DFT results

Cu3Mo2O9 (space group P-1); DFT (r2SCAN); volume 13 Å³/atom; vs experiment: Cu3Mo2O9 (Pna21): volume 13.74 Å³/atom (diffraction)
(110)-oriented ScNiSi2 surface (space group Cmcm), spin-unpolarized; DFT (r2SCAN); work function 3.7 eV
MnGaH3 (space group Pm-3m); DFT (r2SCAN); root-mean-square Fermi velocity 8.07 10⁵ m/s; excess of the majority spin's squared plasma frequency over the minority's 1.2 eV²
Rb2SnAs2 (space group Ibam); r2SCAN+rVV10; computed Kane energy of the transition across the least direct gap 0.00 eV; computed height of the onset of absorption above the band gap 0.37 eV
PtSnGe (space group F-43m); DFT (PBEsol); density 10.54 g/cm³; states at Fermi level 0.37 per eV per atom
RbK2Hg3 (space group Cmcm); r2SCAN+rVV10; density 5.47 g/cm³; energy above competing phases 15 meV/atom; cohesive energy 1.04 eV/atom; states at Fermi level 0.60 per eV per atom
SrMg2Ga2N4 (space group Cm); r2SCAN, of the electrons alone, at long wavelengths; refractive index 2.341; birefringence 0.045
Ge2OF2 (space group C2/m); hybrid DFT (HSE06); computed band gap 4.2 eV
CuCd2InSe4 (space group I-42m); r2SCAN+rVV10; hole mass in the heaviest direction 0.97 mₑ; holes' distance to the next band at their edge 0.03 eV; electrons' least distance to the next band, among the states near their edge 2.11 eV; holes' least distance to the next band, among the states near their edge 0.00 eV; mean mass of the heavier carrier 0.94 mₑ; contrast between the electrons' and the holes' directions 1.0
SrPd2As2 (space group I4/mmm); r2SCAN, from the optical spectrum; plasma energy of the free electrons 4.86 eV
sodium tellurite (space group P21/c); rev-vdW-DF2; density 4.24 g/cm³
Li3Pt2Bi2 (space group Pmn21); r2SCAN+rVV10; density 10.65 g/cm³; energy above competing phases 14 meV/atom; cohesive energy 3.69 eV/atom; states at Fermi level 0.34 per eV per atom
Ca2NH (space group Fd-3m); hybrid DFT (HSE06); energy of formation -0.8 eV/atom
NbNi6Al (space group P63/mmc); r2SCAN, from the Fermi surface; mean plasma frequency 2.50 eV
LiSi2P5 (space group C2/m); r2SCAN+rVV10; volume 20 Å³/atom
CuGaBr2Cl2 (space group C2); r2SCAN+D4; volume 26 Å³/atom
RbRh2P2 (space group I4/mmm); DFT (PBEsol); phonon-limited resistivity at 300 K 20 μΩ cm
CaPb2Sn (space group P4/mmm); DFT (r2SCAN); energy of formation -0.4 eV/atom
NaBCNH3 (space group P-3m1); hybrid DFT (HSE06) (remark: without LO-TO splitting); top optical phonon 2509 cm-1
orthorhombic carnegieite NaAlSiO4; r2SCAN+rVV10 (remark: without LO-TO splitting); top optical phonon 1076 cm-1
Na2NiO2 (space group Cmc21); r2SCAN+rVV10; volume 11 Å³/atom; vs experiment: volume 11.84 Å³/atom (diffraction)
bismuth selenoiodide (space group P2/m); r2SCAN+rVV10; volume 36 Å³/atom; vs experiment: BiSeI (Pnma): volume 32.34 Å³/atom (293 K, diffraction)
CuPt-ordered In0.5Ga0.5As; r2SCAN+rVV10; density 5.49 g/cm³; energy above competing phases 34 meV/atom; cohesive energy 3.32 eV/atom
K2ZnO2 (space group Ibam); a calculation of effective masses (r2SCAN on HSE06's structure, without spin-orbit coupling); hole mass in the lightest direction 3.15 mₑ; hole mass in the heaviest direction 11.66 mₑ; holes' distance to the next band at their edge 0.24 eV; electrons' least distance to the next band, among the states near their edge 3.29 eV; holes' least distance to the next band, among the states near their edge 0.13 eV